Calculated properties

With LDA, we obtain for HgInAsSe (space group R3m) a reflectance at 589 nm of 39.23 %, a refractive index at 589 nm of 3.308, an extinction coefficient at 589 nm of 1.793, a refractive index at 193 nm of 1.483 and an extinction coefficient at 193 nm of 2.061.
Calculations on palladium lead fluoride (PdPbF₆) (space group #166) with N12 yield a mean electron effective mass of 0.75 electron masses.
Calculations on AlZnSbS (space group #160) with HSE06 yield a computed smallest direct gap of 0.652 eV.
Calculations on cobalt silicide (CoSi₂) (space group #58) with LDA yield a density of states within about 0.4 eV of the Fermi level of 0.447 states/eV per atom.
With r2SCAN+rVV10, we obtain for the W-Ru compound WRu₈ (space group #139) a volume of 13.7 Å³ per atom.
Calculations on ordered Nb₃Al₀.₅Ga₀.₅ (space group #200) with mBEEF yield a volume of 16.9 Å³ per atom.
Calculations on Li2GeO3 (space group Imm2) with MACE-MPA-0 (machine-learned potential) yield a volume of 11.1 Å³ per atom. Experimentally, Li2GeO3 (Cmc21) has a volume of 10.66 Å³/atom (diffraction).
With PBEsol, we obtain for In₃P₂Sb (space group #139) (under 1 GPa pressure) a density of states within about 0.2 eV of the Fermi level of 0.498 states/eV per atom.